At the vdW-DF2 level, Sr₃CaHg₄O₈ (Pm) shows a mean electron mass of 0.36 m_e.

At the r2SCAN level, SrAgAs (Immm) shows a bulk modulus of 52 GPa.

According to r2SCAN, Mg₃Pt₃Zn₂ (Immm) ((001) biaxial strain, ε = +1.5%) has a calculated band gap of 0.00 eV.

According to r2SCAN, Ir₂Co₅ (R-3m) ((0001) biaxial strain, ε = +2.25%) has a density of states within about 0.2 eV of the Fermi level of 0.959 states/eV per atom, a spin polarisation near the Fermi level of -68.10 % and a largest spin moment on one atom of 2.000 μB.

At the PET-MAD-S 1.6 (machine-learned potential) level, LaY₅As₆ (C2/m) shows a volume of 25.4 Å³/atom.

Experiment gives FeAs (Pnma) a volume of 13.81 Å³/atom (diffraction). At the PET-OMat-S (machine-learned potential) level, FeAs (P63/mmc) (remark: not the ground state) shows a volume of 14.2 Å³/atom.

At the HLE17 level, Mg₂CdZnTe₄ (Cm) (uniaxial [001] strain of -1%) shows a mean electron mass of 0.19 m_e.

At the r2SCAN level, Zn₅SeTe₄ (I-4m2) shows a hole mass (harmonic mean over directions) of 0.251 m_e.